First-principles data

With HSE06, we obtain for the (110) surface plane of SnCuSb2 (No. 122) (film 6.5 angstroms in thickness) a computed band gap of 0.0 eV. With SOGGA, we obtain for a neutral Au monovacancy (VAu) (next to 8 Au and 6 Mg) in SnAu4Mg2 (No. 12) (42-atom supercell) a density of states N(E) averaged over approximately EF ± 0.4 eV of 0.301 states/eV per atom. Calculations on Ni3Ti7 (No. 186) with BLYP yield a density of states N(E) averaged over approximately EF ± 0.4 eV of 1.331 states/eV per atom. With PBEsol, we obtain for the (100) surface plane of BiMgS2Br (No. 12) (film 6.3 angstroms in thickness) an electron affinity of 4.0 eV. With PET-MAD-S 1.6 (machine-learned potential), we obtain for Zn on the Ga site (ZnGa) (site 2 of 2) in Al2Ga3As5 (No. 119) (1 out of 9) a substitutional energy of 0.6 eV. With PBEsol, we obtain for MoTi8Si3C3 (No. 8) (middle dopant–dopant configuration) (remark: doubtful: the reference from which the result counts may be unsound) an E_int of the pair (< 0 for attraction) of -0.072 eV. With HSE06, we obtain for the (001) surface plane of HfCu2SSe2 (No. 12) (film 19.9 angstroms in thickness) a computed min. direct gap of 1.450 eV. Calculations on Cl on the B site (ClB) in AlB2-type scandium diboride (No. 191) (1 out of 16) with PBEsol yield a density of states N(E) averaged over approximately EF ± 0.4 eV of 0.240 states/eV per atom. With r2SCAN, we obtain for a neutral V interstitial in V2WMoS8 (P3m1) (36-atom cell) (remark: doubtful) a density of states N(E) averaged over approximately EF ± 0.4 eV of 0.358 states/eV per atom, a spin polarization P close to the Fermi level of -1.24 %, a total magnetic moment per cell of 4.606 μB and a largest on-site spin moment of 2.024 μB. Calculations on a neutral Cl vacancy in a sheet of CoCl3 (32-atom cell, Cl-rich) with SevenNet-0 (machine-learned potential) yield a defect formation energy of 0.5 eV. Calculations on ReMo3S7Te (No. 6) with r²SCAN-L yield a density of states N(E) averaged over approximately EF ± 0.4 eV of 0.267 states/eV per atom, a spin polarization P close to the Fermi level of 9.51 % and a largest on-site spin moment of 0.317 μB. With BEEF-vdW, we obtain for PdRhHf4 (No. 65) a computed band gap of 0.0 eV. Calculations on Cs3BAs2 (No. 15) with PBEsol yield a V/N of 38 Å^3/atom. With MS-B86bl, we obtain for Sb on the Bi site (SbBi) in BiCa2AsO6 (No. 36) (1 out of 4) a computed maximum bandgap in the neighbourhood of the Fermi energy of 3.228 eV and a computed energy gap between occupied and unoccupied states of 3.228 eV. Calculations on a neutral Ir antisite on the Rh site (IrRh) in RhIrY2 (No. 123) (32 atoms per supercell, pure elements as reference) with r²SCAN+SOC yield a defect formation energy of 0.1 eV. With r2SCAN, we obtain for Ru on the Fe site (RuFe) (site 1 of 2) in AlFe6Ge (No. 187) (1 out of 18) an a-axis length of 5.205 Å, a c of 4.241 Å, a ⟨dNN⟩ (dopant site, 12-fold coordination) of 2.614 Å and a ΔV/V (per-atom volumes) of 0.846 %. With r²SCAN+SOC, we obtain for the (100) surface of WMo10 (C2/m) (9.5 Å film) a density of states N(E) averaged over approximately EF ± 0.2 eV of 0.765 states/eV per atom. With LDA, we obtain for Ni (Fm-3m) a net magnetic moment μ of 0.6 μB per atom. Measurements on it find a saturation moment per atom of 0.604 μB (fcc, 0 K). With Stillinger-Weber (force field), we obtain for Hg4Zn6SeSTe8 (Cm) a polycrystalline shear modulus in the Voigt-Reuss-Hill approximation of 18.58 GPa, a Young's modulus (Voigt–Reuss–Hill average) of 49.65 GPa, a maximum zone-centre vibrational frequency of the computational cell of 391.0 cm^-1, an excess enthalpy over a mechanical mixture of R3m Hg2Zn3SeTe4 and R3m Hg2Zn3STe4 of -0.245 meV atom⁻¹, a polycrystalline Poisson's ratio ν (Hill average) of 0.337 and a longitudinal wave velocity of the polycrystalline aggregate of 3.362 km s⁻¹. Calculations on a neutral Kr interstitial in Ba3Ga2 (P4/mbm) (30-atom cell, Ba-rich) with HSE06 (remark: doubtful: it includes the strain energy of another functional's geometry) yield a defect formation energy of 1.7 eV. With PBEsol, we obtain for BaNb2O6 (C2/m) a computed band gap of 3.4 eV. As measured, BaNb2O6 (C2221) has a band gap of 3.77 eV (powder, diffuse reflectance). Calculations on P on the O site (PO) in a sheet of HPbOI (25% P-doped) with TASK (remark: doubtful) yield an E_vac − EF of 4.6 eV. With PET-OMat-S (machine-learned potential), we obtain for Ge substituting for Al in CaCu2Al2 (I4/mmm) (1 in 10) a substitutional energy of 0.0 eV. With r2SCAN, we obtain for a neutral Mo-on-Si antisite in MoRu2Si (P4/mmm) (32-atom cell, from the pure elements) a defect formation energy of 2.1 eV.